First-principles data

Ti2Nb3Ta2C7 (Cm) | DFT-r2SCAN | electronic density of states near the Fermi level (within about 0.4 eV) 0.319 states/eV per atom
K2CdSn (Cmcm), neutral Cd vacancy, 32-atom cell, from the pure elements | PET-OMat-S (machine-learned potential) | E_f 1.12 eV
half-Heusler VCoGe, neutral vanadium-on-Co antisite, 24-atom host supercell | DFT-r2SCAN | average displacement of first-nearest-neighbor atoms away from the defect site 0.072 Å | max. displacement of host atoms 0.130 Å
Hf2Zr3Se10 (C2/m), sheet, 2 layers | r²SCAN+D3(BJ)-ATM | CBM depth below vacuum 5.13 eV
MgCdHg2Se4 (I-42m), Ag-on-Cd substitution (Ag_Cd), 1/4 substitution | DFT-r2SCAN | a 6.083 Å | c 12.26 Å | average distance from the impurity site to the 4 nearest atoms 2.621 Å | volumetric strain based on volume per atom -0.554 %
InAl5N5P (Cm), neutral N vacancy (site 3 of 5), 36-atom cell | DFT-r2SCAN | average displacement of first-nearest-neighbor atoms away from the defect site 0.053 Å | max. displacement of host atoms 0.125 Å
La3YSc2O9 (Cm), neutral vacant Sc site (Va_Sc) (4-fold site), 45-atom host supercell | DFT-HSE06 | average displacement of first-nearest-neighbor atoms away from the defect site 0.286 Å | max. displacement of host atoms 1.159 Å
Pt4CuAg3Bi8 (P-3m1) | SOGGA | volume per atom 23.0 Å3/atom
cadmium metastannate (R3c), (11-20) face, 8.3 Å thick layer | DFT-HSE06 | calculated minimum direct energy gap 2.223 eV [expt.: bulk CdSnO3 (Pnma): optical gap = 3.0 eV (at an unstated temperature)]
MgFe2 (P63/mmc), (10-10) face, 4.1 Å thick layer | DFT-HSE06 | net spin moment 1.92 μB per atom
Ag2NiO2 (R-3m) | DFT-HSE06 | largest local magnetic moment (spin contribution) 1.104 Bohr magnetons
L12 PdCu3, Au-on-Pd substitution (Au_Pd), 1/8 substitution | r²SCAN+SOC | electronic density of states near the Fermi level (within about 0.4 eV) 0.311 states/eV per atom